First-principles data

crystal	symmetry	case	method	result	measured
TaNbC$_2$	P-6m2, No. 187	$\mathrm{S_{C}}$ defect (next to 3 Nb and 2 Ta), 1 of 16 replaced	LDA	near-Fermi-level density of states (DOS, window half-width ≈ 0.4 eV) 0.414 states/eV per atom	-
B1 lanthanum monoselenide	-	-	LDA	volume 26.8 Å³/atom	volume = 27.65 Å³/atom (diffraction)
orthorhombic tridymite (silicon dioxide)	C222$_1$, No. 20	(110)-oriented surface, film thickness 13.1 Å	PBE	surface energy σ 1.74 J/m2	SiO2 (amorphous, fused silica): mean surface energy = 0.3 J/m² (approximate, solid-vapour)
ZrN	P63/mmc	(10-10) surface, 8.3 Å film	PBEsol	near-Fermi-level density of states (DOS, window half-width ≈ 0.2 eV) 0.387 states/eV per atom	-
TiW	Cmmm, No. 65	(010)-oriented surface, film thickness 9.0 Å	PET-OMat-S (machine-learned potential)	surface energy σ 2.16 J/m2	-
pyrite-type palladium diselenide	-	(100)-oriented surface, film thickness 6.3 Å	r2SCAN	surface energy σ 0.23 J/m2	-
bismuth(III) telluride	R-3m, No. 166	2D form, 3-layer slab	LDA	calculated E$_g$ (direct) 0.412 eV	bulk Bi2Te3 (R-3m): smallest direct gap = 0.18 eV
TiBr$_3$Cl	P2, No. 3	-	PET-MAD-S 1.6+D3(BJ) (machine-learned potential)	energy of mixing ΔE$_{mix}$ (reference states: TiCl$_4$ and TiBr$_4$, both in space group P2/c) -2.280 meV per atom	-